First-principles data

CsTlHg2Se4 (I222, #23)
functional: HSE06
calculated band gap: 2.1 eV

CdBeSe2 (I-42d)
functional: TASK
calculated band gap: 3.2 eV

Sc9Al3O2 (P-3m1, #164)
functional: r2SCAN
calculated band gap: 0.0 eV

GaAl2As3 (Cc)
functional: G0W0 with spin-orbit coupling
calculated band gap: 2.3 eV

BaZn2O3 (Cmc21, #36)
functional: HSE06
calculated band gap: 3.6 eV

thortveitite-type Mg2P2O7
functional: HSE06
calculated band gap: 7.5 eV

Ce3Th4O14 (C2/m, #12)
functional: r²SCAN+rVV10
calculated band gap: 2.1 eV

BaPd4Tl2 (I4/mcm, #140)
functional: r2SCAN
calculated band gap: 0.0 eV

CuZn2AlSe4 (I-42m, #121)
functional: DD-RSH-CAM with spin-orbit coupling
calculated band gap: 2.9 eV

AgTaWO6 (R3, #146)
functional: HSE06
calculated band gap: 3.0 eV

In3PTe3 (Cc, #9)
functional: r2SCAN
calculated band gap: 0.3 eV

Hg2GeTe4 (I-4, #82)
functional: HSE06
calculated band gap: 0.8 eV
observed: band gap = 0.4 eV (polycrystal, Goldsmid-Sharp estimate from the measured Seebeck maximum)